Calculated properties

Sb2OS2, sheet by PBEsol+D3(BJ) => computed bandgap 1.90 eV
WTaB2 [No. 166], neutral V_B, 28-atom simulation cell by GGA-PBE => average nearest-neighbor outward relaxation at the defect site 0.052 Å, maximum atomic displacement in the host lattice 0.067 Å
ordered Ga0.375Al0.625As [No. 8] by PET-OMat-S+D3(BJ) (machine-learned potential) => volume 22.8 Å^3/atom
CdMgMo2O8 [P2] by LDA => CBM effective mass 1.80 m_0
SnGe2Te3 [No. 8] by r²SCAN (remark: doubtful: it includes the strain energy of another functional's geometry) => formation energy from the elements -0.10 eV/atom
Sr3P4 [No. 43] by r²SCAN => a 14.33 Å, b lattice parameter 17.43 Å, c-axis lattice parameter 5.860 Å, density 3.511 g cm⁻³, average nearest-neighbor distance ⟨dNN⟩ 2.583 Å, shortest interatomic distance d_min 2.227 Å; vs experiment: a = 14.3, b = 17.372, c = 5.839 Å (on the paper's own axes)
Ta3HfO8 [No. 12] by PET-OMat-S (machine-learned potential) => volume 12.2 Å^3/atom
alpha-AgGaO2 [R-3m], (10-10) surface, 4.3 Å film by r²SCAN => work function 5.65 eV
β-SbO2 [No. 15], Te_Sb (4-fold site), site fraction 1/12 by GGA-PBE (remark: doubtful: it includes the strain energy of another functional's geometry) => ΔE_sub 1.94 eV
HfSnSe4 [P-3m1], S substituting for Se (next to 3 Hf), 1 in 16 by vdW-DF-C09 => computed largest gap near EF 0.297 eV, computed E_gap (HOMO-LUMO) 0.297 eV
Fe2Si(001) surface [No. 139], 8.8 Å thick film by LDA => average DOS within approximately ±0.2 eV of the Fermi level 1.072 states/eV per atom, spin polarisation of the electronic states near the Fermi level -40.09 %, largest atomic spin magnetic moment 2.258 μ_B
ordered Sb2S1.5Te1.5 [No. 8], 2D sheet, 2-layer slab by HSE06@PBE (remark: doubtful) => electron affinity χ 4.01 eV
ordered In0.25Ga0.25Al0.5P0.75As0.25 [No. 8] by GGA-PBEsol (remark: doubtful) => CBM effective mass 0.33 m_0
VScSi2S2 [No. 99], neutral Si_V, vs. pure elements, 24 atoms/cell by MACE-MPA-0 (machine-learned potential) => energy of formation 2.27 eV
SnSb2Se2Te2 [R3m], sheet, 1 layer by HSE06 => computed bandgap 0.55 eV
Bi2O2Te(101) surface [No. 139], 11.4 Å thick film by GGA-PBE => electron affinity χ 3.52 eV
HfSeTe [No. 156], 2D sheet, layer count 1 by PBE+D3(BJ) => energy of cleavage 0.46 J/m2
MnFe [Pm-3m], neutral Fe-on-Mn antisite, 32-atom cell by r²SCAN => average DOS within approximately ±0.4 eV of the Fermi level 1.006 states/eV per atom, spin polarisation of the electronic states near the Fermi level -71.82 %, total spin magnetic moment of the cell 100.7 μ_B, largest atomic spin magnetic moment 3.579 μ_B
Sn2Pb2RbCsO7 [No. 143] by MACE-MPA-0 (machine-learned potential) => volume 23.6 Å^3/atom
Y4O3S3 [No. 6] by GGA-PBEsol => volume 18.4 Å^3/atom
InBP2 [No. 160], Zn_In, site fraction 1/7 by GGA-PBE => ΔE_sub -0.99 eV
A15 Nb3Ge [No. 223], neutral V_Nb, 32-atom host supercell, Nb-rich regime by PET-OMAD-S (machine-learned potential) => energy of formation 1.99 eV
Hf3CN2(001) surface [No. 71], 19.3 Å thick film by r2SCAN+SOC => average DOS within approximately ±0.2 eV of the Fermi level 0.310 states/eV per atom
ordered In0.5Ga0.5AlPN [No. 6] by GGA-PBE => incompressibility 105 GPa